Computed values

cesium tin oxide (Cs₂Sn₂O₃) (Pmmn, orthorhombic) by r2SCAN+rVV10 → computed least direct gap 1.47 eV
radium beryllium chloride (RaBe₂Cl₆) (P-1, triclinic) by r2SCAN+rVV10 → computed least direct gap 5.88 eV
lithium nickel oxide (LiNiO₂) (P2₁/c, monoclinic) by r2SCAN+U → computed least direct gap 0.28 eV; vs measured: LiNiO2 (R-3m): band gap = 0.4 eV (powder)
Sr₂GeP₄ (I-42d, tetragonal) by HSE06 → computed least direct gap 1.32 eV
Ba₂TiPoO₆ (Fm-3m, cubic) by HSE06 → computed least direct gap 3.35 eV, density 7.12 g/cm³
TmOBr (R-3m) by HSE06 (remark: 4f levels left out) → computed least direct gap 5.22 eV
Rb₃AuSiF₆ (P4/mbm, tetragonal) by r2SCAN → computed least direct gap 3.94 eV
cesium potassium silver oxide (Cs₆KAgO₂) (P-6m2, hexagonal) by HSE06 → computed least direct gap 0.67 eV
KBa₃S₃Cl (R3m, rhombohedral) by HSE06 → computed least direct gap 2.84 eV
Li4MgP2 (R3m) by HSE06 → computed least direct gap 2.66 eV, density 1.80 g/cm³, energy above competing phases 18 meV/atom
Sr₂TiGeO₆ (Fm-3m, cubic) by r2SCANh → computed least direct gap 4.10 eV, density 5.74 g/cm³
gold gallium chloride (AuGaCl₄) (I4/mcm, tetragonal) by HSE06 → computed least direct gap 0.91 eV
sodium sulfide (Na₂S) (P6₃mc, hexagonal) by HSE06 → computed least direct gap 3.16 eV
calcium zinc fluoride (CaZnF₄) (I4₁/a, tetragonal) by HSE06 → computed least direct gap 7.76 eV
cesium potassium bismuth chloride (Cs₂KBiCl₆) (R-3, rhombohedral) by HSE06 → computed least direct gap 4.97 eV; vs measured: Cs2KBiCl6 (Fm-3m): optical gap = 3.35 eV (powder, diffuse reflectance)
lithium calcium bismuth selenide (LiCa₂BiSe₄) (Pm, monoclinic) by HSE06 → computed least direct gap 2.15 eV
beryllium tungsten oxide (BeW₂O₇) (Pnn2, orthorhombic) by r2SCAN → computed least direct gap 3.64 eV
Ba2HgP2 (Ibam) by HSE06 → computed least direct gap 1.33 eV
NaVO₂F₂ (P2₁, monoclinic) by HSE06 → computed least direct gap 4.45 eV
W3MoSe4S4 (P-6m2) by HSE06 → computed least direct gap 1.26 eV
Th2MgCu2P4 (R-3m) by r2SCAN → computed least direct gap 0.90 eV
Mg2SiTe4 (I-4) by r2SCAN+rVV10 → computed least direct gap 1.93 eV
nickel manganese sulfide (NiMn₄S₅) (I4/m, tetragonal) by HSE06 → computed least direct gap 2.31 eV
rubidium magnesium aluminum fluoride (RbMgAlF₆) (Imma, orthorhombic) by HSE06 → computed least direct gap 9.18 eV
lithium yttrium bismuth sulfide (Li₂YBiS₄) (R-3m, rhombohedral) by PBE → computed least direct gap 1.70 eV
potassium aluminum oxide (KAlO₂) (I-42d, tetragonal) by HSE06 → computed least direct gap 5.81 eV
Sn₂GeSe₃ (P3m1, trigonal) by HSE06 → computed least direct gap 0.34 eV
BaCN₂ (R-3m, rhombohedral) by HSE06 → computed least direct gap 5.06 eV, density 3.60 g/cm³, energy above competing phases -491 meV/atom; vs measured: BaCN2 (orthorhombic, Pn21a or Pnma): density = 3.11 g/cm³ (single crystal, X-ray density, X-ray diffraction)
Mn2O3 (C2/c) by r2SCAN+U → computed least direct gap 1.15 eV; vs measured: Mn2O3 (ζ, perovskite, P-1): band gap = 0.45 eV (direct)
LaBi2O4I (P4/mmm) by HSE06 → computed least direct gap 2.42 eV
barium indium telluride (BaIn₂Te₄) (C222, orthorhombic) by HSE06 → computed least direct gap 1.77 eV
aluminum selenide (AlSe) (P6₃/mmc, hexagonal) by HSE06 → computed least direct gap 3.26 eV, density 3.18 g/cm³, energy above competing phases -11 meV/atom